DFT results

Q: What does PET-OMat-S (machine-learned potential) give for Mg2TaPt4Si3 [P-4m2]?
A: The atomic volume is 17.3 Å3/atom.

Q: What does MACE-MPA-0 (machine-learned potential) give for alpha-niobium dioxide [I41/a, #88]?
A: The atomic volume is 12.2 Å3/atom.
Experiment gives it a volume of 11.71 Å³/atom (diffraction).

Q: What does DFT-PBEsol give for LiVPtHg [F-43m, #216]?
A: The directional harmonic mean hole mass ⟨1/m_h*⟩⁻¹ is 0.264 m_0, the VRH shear modulus G is 35.54 GPa, the VRH-averaged elastic modulus E is 98.86 GPa, the elastic stiffness c11 is 168.2 GPa and the elastic stiffness c12 is 141.9 GPa.

Task: estimate the SCAN+rVV10 result for CaMgGa4 [P6/mmm, #191] (on the lattice of SrMgGa4).
Answer: D(E) averaged from about 0.2 eV below to about 0.2 eV above E_F 0.391 states/eV per atom

Q: What does rVV10 give for C4H12Br6O4Ta2 [P-1] (remark: doubtful)?
A: The directional harmonic mean hole mass ⟨1/m_h*⟩⁻¹ is 4.713 m_0.

Q: What does r2SCAN+rVV10 give for Mg2Ge5ZnO8 [P4mm, #99]?
A: The onset of the high-absorption region (α ≥ 10/μm) is 3.053 eV, the 589 nm reflectivity is 20.73 %, the refractive index at 589 nm is 2.666, the refractive index at 193 nm is 1.714 and the k (193 nm) is 1.187.

Q: What does DFT-PBEsol give for BaAgCuPb2 [P4/nmm, #129]?
A: The lowest optical phonon frequency at Γ (imaginary shown as negative) is 10.82 cm-1.

Task: estimate the DFT-HSE06 result for ZrTi5AlAs2 [Amm2, #38].
Answer: atomic volume 17.0 Å3/atom

Q: What does SevenNet-l3i5 (machine-learned potential) give for Au6In5 [C2/m, #12] (-4.5% uniaxial strain along [100])?
A: The E_strained − E_unstrained is 2.280 meV atom⁻¹ and the uniaxial normal stress (compression negative) is -0.633 GPa.

Task: estimate the HSE06+D3(BJ) result for copper(II) hexafluorozirconate (CuZrF6) [I4/m, #87].
Answer: theoretical E_gap 4.33 eV

Task: estimate the PBEsol+DMFT result for GdMnRuGe2 [I-4m2, #119] (+3% biaxial strain in the (001) plane) (remark: 4f levels left out).
Answer: theoretical E_gap 0.00 eV

Q: What does SevenNet-l3i5 (machine-learned potential) give for Ce2O2Cl5 [Cmmm, #65]?
A: The atomic volume is 29.5 Å3/atom.

Q: What does DFT-PBEsol give for ordered Sc0.2In0.6Al0.2N [Imm2, #44] (+1% biaxial strain in the (001) plane)?
A: The E_strained − E_unstrained is 1.130 meV atom⁻¹ and the avg. in-plane stress (+ = tension) is 1.265 GPa.

Q: What does DFT-PBEsol give for In2VF6 [C2/m, #12] (spins ferromagnetic)?
A: The formation energy is -2.34 eV atom⁻¹.

Q: What does DFT-r2SCAN give for Cs2H2SSe [P-1]?
A: The theoretical E_gap is 3.36 eV.

Q: What does AM05 give for ordered Cs0.5Rb0.5Hg2As [Pmm2, #25] (remark: doubtful: it includes the strain energy of another functional's geometry)?
A: The formation energy is -0.12 eV atom⁻¹.

Task: estimate the PET-OMAD-S+D3(BJ) (machine-learned potential) result for Lu3ScSb4 [Pm-3m, #221] (+1.5% uniaxial strain along [111]).
Answer: atomic volume 25.5 Å3/atom

Task: estimate the DFT-PBEsol result for TmCuGe [P63mc] (-2.4% uniaxial strain along [11-20]).
Answer: D(E) averaged from about 0.2 eV below to about 0.2 eV above E_F 2.851 states/eV per atom, spin polarization near the Fermi level -85.15 %, largest local spin magnetic moment μ_spin 1.456 μ_B, E_strained − E_unstrained 4.394 meV atom⁻¹ and uniaxial normal stress (compression negative) -3.206 GPa

Q: What does r2SCAN-L give for CsSrCaO6Cl [R3, #146]?
A: The CBM effective mass is 0.76 m_0.

Q: What does DFT-PBEsol give for CaBeAsH [P3m1, #156] (on the lattice of CaBePH)?
A: The directional harmonic mean hole mass ⟨1/m_h*⟩⁻¹ is 0.330 m_0, the VRH shear modulus G is 67.14 GPa, the VRH-averaged elastic modulus E is 161.4 GPa, the elastic stiffness c11 is 221.3 GPa and the elastic stiffness c12 is 59.28 GPa.

Q: What does HSE06+D3 give for GeBrF3 [Cmc21, #36] (at 3 GPa)?
A: The unit cell dimension a is 7.128 Å, the cell length b is 10.45 Å, the c is 4.686 Å, the D_calc is 3.986 g cm⁻³, the average distance from each atom to its closest neighbor is 1.800 Å and the d_avg (Br site to first-shell neighbours) is 2.197 Å.

Q: What does DFT-HSE06 give for ordered In0.25Ga0.75As0.25Sb0.75 [P3m1, #156] (on the lattice of InGa3PSb3)?
A: The theoretical E_gap is 0.00 eV.

Q: What does rSCAN give for CdSe2 [Fm-3m, #225]?
A: The atomic volume is 24.6 Å3/atom.

Q: What does WC give for Hf3ZrC2 [Pm] (+2% uniaxial strain along [010], other dimensions held)?
A: The D(E) averaged from about 0.2 eV below to about 0.2 eV above E_F is 0.570 states/eV per atom.

Task: estimate the DFT-PBEsol result for WRh3 [I4/mmm, #139].
Answer: lowest optical phonon frequency at Γ (imaginary shown as negative) 106.7 cm-1

Task: estimate the DFT-r2SCAN result for TlKIn2O2 [Cm, #8].
Answer: D_calc 6.183 g cm⁻³, average distance from each atom to its closest neighbor 2.415 Å, unit cell dimension a 12.64 Å, cell length b 3.445 Å, c 6.464 Å and conventional unit-cell parameter β 105.5 °

Q: What does WC give for TaCo [Pm-3m, #221] (remark: not the ground state)?
A: The D(E) averaged from about 0.2 eV below to about 0.2 eV above E_F is 0.935 states/eV per atom, the average electron speed at the Fermi level is 2.684 10⁵ m/s, the spin polarization near the Fermi level is 2.24 % and the largest local spin magnetic moment μ_spin is 1.401 μ_B.

Task: estimate the DFT-PBEsol result for zircon-type ScVO4 [I41/amd] (-3.6% uniaxial strain along [001]).
Answer: theoretical E_gap 2.69 eV
In experiments on unstrained ScVO4 (I41/amd), the optical gap is 3.49 eV (77 K, lowest band of the luminescence excitation spectrum).

Q: What does DFT-PBEsol give for BaCaNH [P63mc] (-1.2% uniaxial strain along [0001])?
A: The CBM effective mass is 2.44 m_0.

Task: estimate the DFT-HSE06 result for Y2Ag2Al3 [C2/m, #12].
Answer: atomic volume 20.7 Å3/atom

Task: estimate the SevenNet-0 (machine-learned potential) result for cobalt distannide (CoSn2) [I4/mcm, #140] (+3% uniaxial strain along [100]).
Answer: E_strained − E_unstrained 2.618 meV atom⁻¹ and uniaxial normal stress (compression negative) 1.432 GPa

Task: estimate the rev-vdW-DF2 result for VSb3S8 [R-3m, #166].
Answer: atomic volume 22.6 Å3/atom